Computed values

[DFT-LDA] CaBe2Ge2-type UCo₂P₂: mean atomic volume = 13.1 Å³/atom
[r2SCAN meta-GGA] tetragonal Ag2 Co4 Mo1 Ti1 (P-4m2, no. 115): mean atomic volume = 12.9 Å³/atom
[DFT (PBEsol)] monoclinic Ga1 In2 N6 Sc3 (Pm, no. 6): mean atomic volume = 11.4 Å³/atom
[DFT (PBEsol)] hexagonal Cu1 Ge1 Ni6 (P-6m2, no. 187): mean atomic volume = 10.8 Å³/atom
[rVV10] triclinic C₂₄H₁₈NPS (P-1, no. 2), P = 1 GPa: mean atomic volume = 9.6 Å³/atom [lab value: C24H18NPS (P-1) at ambient pressure: volume = 10.67 Å³/atom (293 K, diffraction)]
[HSE06 hybrid DFT] tetragonal Cd1 K2 Si1 Te4 (I-42m, no. 121), 100% unlike-species pairs, I-42m ordering: mean atomic volume = 34.0 Å³/atom
[r2SCAN meta-GGA] CdMg2ZnS4 (P3m1), P3m1 order with 20% unlike pairs: mean atomic volume = 22.5 Å³/atom
[r2SCAN meta-GGA] Ge10SiC (Cm), at 1 GPa: mean atomic volume = 20.3 Å³/atom
[PET-OMat-S+D3(BJ) (machine-learned potential)] monoclinic C₅H₁₀N₂Te₂ (C2/c, no. 15), P = 4 GPa: mean atomic volume = 8.7 Å³/atom
[HSE06 hybrid DFT] monoclinic Ge4 Ir5 Ni1 (Pm, no. 6): mean atomic volume = 15.5 Å³/atom
[PET-OMat-S (machine-learned potential)] monoclinic As1 Ge1 Se2 Y4 (P2/m, no. 10): mean atomic volume = 24.8 Å³/atom
[MS-B86bl] tetragonal Mn1 Rh2 Zr1 (P4/mmm, no. 123): mean atomic volume = 15.7 Å³/atom
[HSE06+D3] triclinic C₁₄H₁₂Cl₆Si₂ (P-1, no. 2), (001) biaxial strain, ε = +0.5%: mean atomic volume = 13.7 Å³/atom [lab value: unstrained C14H12Cl6Si2 (P-1): volume = 13.78 Å³/atom (293 K, diffraction)]
[HSE06 hybrid DFT] delafossite ScCuO₂ (R-3m, no. 166), (11-20) biaxial strain, ε = +3%: mean atomic volume = 13.4 Å³/atom [lab value: unstrained ScCuO2 (R-3m): volume = 12.75 Å³/atom (diffraction)]
[DFT (PBEsol)] monoclinic Ni1 Pd4 Se1 (C2/m, no. 12): mean atomic volume = 14.3 Å³/atom
[HSE06 hybrid DFT] orthorhombic Mo3 Nb3 W2 (Immm, no. 71), (001) biaxial strain, ε = +2%: mean atomic volume = 16.6 Å³/atom